Simulation summary

Mg$_{2}$PBr [#160] (on the lattice of Mg2PI) was studied in PBE+D3(BJ), where its average nearest-neighbor distance equals 2.510 Å and its ⟨d$_{NN}$⟩ (Br site, 3-fold coordination) equals 2.775 Å.
Within DFT (PBE), Zn$_{2}$MgS$_{2}$Se [#156] is found to have a frequency of the lowest Γ-point optical mode (negative values denote imaginary frequencies) of 56.56 cm⁻¹.
Within EAM (force field), Cu$_{2}$Ni$_{3}$Co$_{3}$ [#25] is found to have an average volume per atom of 11 A^3/atom.
Within DFT (PBE), Co$_{7}$W$_{2}$Nb$_{4}$ [#166] is found to have a net magnetization of 0.0 μ_B/atom.
Within DFT-LDA, MnFeCo2 [P2/m] is found to have a net magnetization of 2.1 μ_B/atom.
RuTiPb$_{2}$O$_{6}$ [#25] (on the lattice of Ba2TiRuO6) was studied in revTPSS (remark: doubtful), where its net magnetization equals 0.1 μ_B/atom.
B2CS [R3m] (at 3 GPa) was studied in HSE06@PBE, where its calculated bandgap energy equals 1.9 eV.
ordered Ba$_{0.5}$Sr$_{0.5}$TiO$_{3}$ [#38] was studied in DFT (PBE) (remark: doubtful: it includes the strain energy of another functional's geometry), where its E$_{form}$ equals -3.1 eV per atom.
Within SevenNet-l3i5 (machine-learned potential), MnCoPd3Ni3 [P-4m2] is found to have a frequency of the lowest Γ-point optical mode (negative values denote imaginary frequencies) of 93.01 cm⁻¹.
Within LAK, Nb$_{3}$AsP$_{2}$ [#8] (+1% biaxial strain in the (010) plane) is found to have a calculated bandgap energy of 0.0 eV.
Within DFT (PBE), Heusler TiAlRu2 [Fm-3m] is found to have a bulk modulus B$_{0}$ of 211 GPa.
layered MnLi$_{2}$O$_{3}$ was studied in PBE+U, where its E$_{form}$ equals -2.2 eV per atom. Experiment gives MnLi2O3 (C2/m) a formation enthalpy of -1230 kJ/mol (powder, quoted experimental value).
Ba2TiVO6 [P4/mmm] was studied in SevenNet-l3i5 (machine-learned potential), where its Voigt–Reuss–Hill shear modulus equals 68.34 GPa, its Young's modulus (Voigt–Reuss–Hill average) equals 178.5 GPa, its C$_{11}$ equals 201.7 GPa, its C$_{12}$ equals 132.6 GPa, its C$_{13}$ equals 122.7 GPa and its C$_{33}$ equals 221.4 GPa.
Within EAM (force field), AgNiCo$_{2}$ [#156] (+1% uniaxial strain along [0001], other dimensions held) is found to have a strain energy per atom of 0.928 meV per atom and a uniaxial tensile stress (negative in compression) of 2.296 GPa.
ScGe$_{2}$InTe$_{5}$ [#156] (at 4 GPa) was studied in rev-vdW-DF2, where its calculated bandgap energy equals 0.0 eV.
Within r2SCAN meta-GGA, PtTiZr$_{2}$Si$_{4}$ [#6] is found to have a near-Fermi-level density of states (DOS, window half-width ≈ 0.2 eV) of 0.441 states/eV per atom.
Within DFT (PBEsol), ScLiAs$_{2}$O$_{7}$ [#5] (+1.2% uniaxial strain along [100]) is found to have a hole effective mass (harmonic mean over directions) of 3.572 mₑ, a strain energy per atom of 0.459 meV per atom and a uniaxial tensile stress (negative in compression) of 1.097 GPa.
Within r2SCAN meta-GGA, Nb$_{2}$Co$_{3}$O$_{8}$ [#15] is found to have a net magnetization of 0.0 μ_B/atom.
Within DFT (PBEsol), NbRbS$_{3}$ [#38] is found to have a frequency of the lowest Γ-point optical mode (negative values denote imaginary frequencies) of 82.02 cm⁻¹.
A sheet of ZrTe2 (+1.5% biaxial strain in its plane) was studied in r2SCAN meta-GGA (remark: doubtful), where its electron work function equals 4.9 eV.
Ni$_{5}$Co$_{3}$Mg$_{4}$ [#194] was studied in DFT (PBE), where its net magnetization equals 0.4 μ_B/atom.
Within DFT (PBEsol), hexagonal LiO [#194] (+1.5% biaxial strain in the (0001) plane, other dimensions held) is found to have a calculated bandgap energy of 2.1 eV. In the lab, unstrained LiO (P63/mmc) shows an optical gap of 3.0 eV (powder, 295 K, UV/Vis diffuse reflectance).
Within DFT (PBE), RuNbN2 [P4/mmm] (at 6 GPa) is found to have a frequency of the lowest Γ-point optical mode (negative values denote imaginary frequencies) of -250.1 cm⁻¹.
MoZrSi$_{4}$ [#3] (+1.6% biaxial strain in the (010) plane) was studied in MACE-MPA-0 (machine-learned potential), where its average volume per atom equals 15 A^3/atom.